First-principles data

We ran r2SCAN+rVV10 on barium zirconium sulfide (Ba<sub>3</sub>Zr<sub>2</sub>S<sub>7</sub>) [Pnma, no. 62] and found that its compression modulus is 51 GPa.

We ran r²SCAN on Fe19Ga3GeTe4 [Pmm2] and found that its compression modulus is 102 GPa.

When molybdenum rhenium silicide (Mo<sub>3</sub>ReSi<sub>8</sub>) [C2/m, no. 12] is calculated with r²SCAN, the compression modulus is 225 GPa.

When Mg<sub>11</sub>As<sub>4</sub>Se<sub>5</sub> [C2/m, no. 12] is calculated with r²SCAN, the compression modulus is 50 GPa.

We ran r²SCAN on copper gallium sulfide (CuGa<sub>5</sub>S<sub>8</sub>) [P-4, no. 81] and found that its compression modulus is 53 GPa.

When ZrHfInLiS<sub>6</sub> [C2, no. 5] is calculated with r2SCAN+rVV10, the compression modulus is 41 GPa.

When francium zinc oxide (Fr<sub>2</sub>ZnO<sub>2</sub>) [I4/mmm, no. 139] is calculated with r2SCAN+rVV10, the compression modulus is 28 GPa.

We ran r²SCAN on LiZn6Mo16TcO56 [P1] and found that its compression modulus is 14 GPa.

When iron tin germanide (Fe<sub>3</sub>SnGe<sub>2</sub>) [P6/mmm, no. 191] is calculated with GGA-PBEsol, the compression modulus is 160 GPa.

We ran r²SCAN on manganese tin germanide (Mn<sub>3</sub>SnGe<sub>2</sub>) [P6/mmm, no. 191] and found that its compression modulus is 70 GPa.

When MoSi<sub>2</sub>O<sub>7</sub> [Cc, no. 9] is calculated with r2SCAN+U, the compression modulus is 20 GPa.

We ran r²SCAN on SiB<sub>2</sub>S [I-42d, no. 122] and found that its compression modulus is 138 GPa.

When CoK<sub>2</sub>Te<sub>3</sub>O<sub>12</sub> [R-3m, no. 166] is calculated with r2SCAN+U, the compression modulus is 122 GPa.

When Zr3Nb2Ga3B [P63/mcm] is calculated with r²SCAN, the compression modulus is 144 GPa.

We ran r²SCAN on barium silver indium phosphide (Ba<sub>24</sub>AgIn<sub>16</sub>P<sub>31</sub>) [P1, no. 1] and found that its compression modulus is 43 GPa.

When hafnium niobium carbide (HfNb<sub>2</sub>C<sub>3</sub>) [P6<sub>3</sub>/mmc, no. 194] is calculated with r²SCAN, the compression modulus is 287 GPa.

When CuZnSc2GaO6 [C2/m] is calculated with r²SCAN, the compression modulus is 167 GPa.

We ran r²SCAN on titanium tantalum nitride (Ti<sub>3</sub>TaN<sub>4</sub>) [R-3m, no. 166] and found that its compression modulus is 308 GPa.

We ran r2SCAN+U on BiCuO2 [P21/m] and found that its compression modulus is 42 GPa.

We ran r²SCAN on TaO<sub>5</sub>As [Pnma, no. 62] and found that its compression modulus is 122 GPa.

When calcium gold arsenide (Ca<sub>2</sub>AuAs<sub>2</sub>) [P-6m2, no. 187] is calculated with r²SCAN, the compression modulus is 58 GPa.

We ran r²SCAN on the Mn-Fe-Ga compound Mn<sub>2</sub>FeGa<sub>3</sub> [P4/mmm, no. 123] and found that its compression modulus is 113 GPa.

When Sc<sub>10</sub>C<sub>3</sub>O<sub>8</sub> [P-1, no. 2] is calculated with r²SCAN, the compression modulus is 162 GPa.

When the Rh-Cu-Ga compound RhCu<sub>12</sub>Ga<sub>3</sub> [Pmm2, no. 25] is calculated with r²SCAN, the compression modulus is 161 GPa.

We ran r²SCAN on TiBi<sub>4</sub>Si<sub>2</sub>O<sub>12</sub> [I-42d, no. 122] and found that its compression modulus is 55 GPa.

When the Ni-Ga-Sn compound Ni<sub>4</sub>Ga<sub>4</sub>Sn [P4/nmm, no. 129] is calculated with r²SCAN, the compression modulus is 143 GPa.

We ran r²SCAN on Ca2BiO2(AsO4) [Cmc21] and found that its compression modulus is 71 GPa.

We ran r2SCAN+U on SnFe<sub>16</sub>Si<sub>15</sub>O<sub>48</sub> [P1, no. 1] and found that its compression modulus is 91 GPa.

When tantalum molybdenum carbide (Ta<sub>2</sub>Mo<sub>4</sub>C<sub>5</sub>) [P2/m, no. 10] is calculated with r²SCAN, the compression modulus is 333 GPa.

We ran r2SCAN+rVV10 on In<sub>4</sub>GeTe<sub>4</sub> [P-3m1, no. 164] and found that its compression modulus is 25 GPa.

When rock-salt VC [Fm-3m] is calculated with r²SCAN, the compression modulus is 323 GPa.

We ran r²SCAN on niobium nitride (Nb<sub>2</sub>N<sub>3</sub>) [Pnma, no. 62] and found that its compression modulus is 327 GPa. In the lab, it shows a bulk modulus of 300 GPa (compression in a diamond anvil cell).